First-principles data

When TiPO4 (Cmcm) is measured, the bulk modulus is 72 GPa (single crystal, room-temperature X-ray diffraction under pressure). Within r²SCAN+U, CrVO4-type TiPO4 in No. 63 is found to have a shear modulus of 66.4 GPa, a modulus of elasticity of 165 GPa, a Poisson's ratio (μ) of 0.24, a ρ of 3.50 g/cm^3, a bulk modulus under hydrostatic loading of 95.5 GPa and a universal anisotropy of 0.95.
Pd7ZrAs2 in No. 139 was studied in DFT-r2SCAN, where its shear modulus equals 43.6 GPa, its modulus of elasticity equals 120 GPa, its Poisson's ratio (μ) equals 0.38, its ρ equals 9.92 g/cm^3, its bulk modulus under hydrostatic loading equals 160 GPa and its universal anisotropy equals 0.62.